CaNb2O6 (R3) was studied in GGA-PBEsol, where its mean atomic volume equals 13 Å³/atom. Experimentally, CaNb2O6 (Pbcn) has a volume of 12.41 Å³/atom (diffraction).
Within GGA-PBEsol, PdFe2 (C2/m, #12) (at the lattice parameters of MnFe2) is found to have a calculated energy gap of 0.0 eV.
GeSi5N8 (Pm, #6) (under biaxial strain of -2.4% in the (100) plane) was studied in GGA-PBEsol, where its a-axis lattice constant equals 7.738 Å, its b equals 2.868 Å, its lattice constant c equals 7.516 Å, its crystal density equals 3.691 g/cc, its mean distance to the closest neighbouring atom equals 1.725 Å and its minimum first-shell coordination distance d_min of Ge equals 1.777 Å.
HfSiC2 (R3m, #160) (at the lattice parameters of TiSiC2) was studied in GGA-PBE, where its mean distance to the closest neighbouring atom equals 1.902 Å and its ⟨d⟩ from the Hf site to its 4 NNs equals 2.068 Å.
InGaAsP (I212121) was studied in SevenNet-l3i5 (machine-learned potential), where its mean atomic volume equals 25 Å³/atom.
Within GGA-PBEsol, BaAlGa (P-6m2) is found to have a density of states within about 0.2 eV of the Fermi energy of 0.716 states/eV per atom, a ⟨vF⟩ of 2.954 10⁵ m/s, an arithmetic mean of the Voigt and Reuss shear moduli of 25.61 GPa, an E_Hill of 63.27 GPa, an elastic constant C11 of 82.93 GPa and an elastic constant C12 of 33.19 GPa.
Within PET-OMAD-S (machine-learned potential), Na2Cd3Te4 (P-43m) is found to have a ΔHf of -0.5 eV per atom.
Ti2TaNb3N6 (Cm, #8) (under biaxial strain of -2.4% in the (100) plane) was studied in GGA-PBE (remark: doubtful: the average over energy may be far from the value at the Fermi level itself, and can even change the other way), where its density of states within about 0.4 eV of the Fermi energy equals 0.423 states/eV per atom.
NbSnS3Se (P3m1, #156) was studied in PBE+D3(BJ), where its mean atomic volume equals 21 Å³/atom.
Within GGA-PBEsol, RuIr3Ni2Si3 (P3m1) (-2% uniaxial strain along [0001]) is found to have a mean atomic volume of 14 Å³/atom.
Within PET-OMat-S+D3(BJ) (machine-learned potential), YSc2N3 (P-3m1, #164) (ε_[0001] = -1%, uniaxial) (remark: without LO-TO splitting) is found to have an ω_max(Γ) of 626 1/cm.
Hf2TiC3 (P-3m1, #164) was studied in GGA-PBE, where its a-axis lattice constant equals 3.223 Å, its lattice constant c equals 7.858 Å, its crystal density equals 10.35 g/cc and its mean distance to the closest neighbouring atom equals 2.264 Å.
IrRhNiAl3 (P4mm) was studied in PET-OMat-S (machine-learned potential), where its minimum optical phonon frequency ω_min at the Γ point (imaginary modes negative) equals 99.30 1/cm.
KRe2S6 (Fd-3m, #227) was studied in GGA-PBE, where its crystal density equals 4.305 g/cc, its mean distance to the closest neighbouring atom equals 2.501 Å, its a-axis lattice constant equals 12.30 Å and its ⟨d⟩ from the Re site to its 6 NNs equals 2.348 Å.
CuAl2-type CrSb2 (I4/mcm) (spins alternating (110) planes) was studied in rSCAN, where its density of states within about 0.4 eV of the Fermi energy equals 0.501 states/eV per atom and its maximum site-projected spin moment equals 2.805 μB. In experiments on CrSb2 (orthorhombic marcasite, Pnnm), the ordered moment is 1.9 μB (for Cr, neutron diffraction).
Within BLYP, La2In2N3F3 (Pm, #6) (remark: doubtful: it includes the strain energy of another functional's geometry) is found to have a ΔHf of -1.7 eV per atom.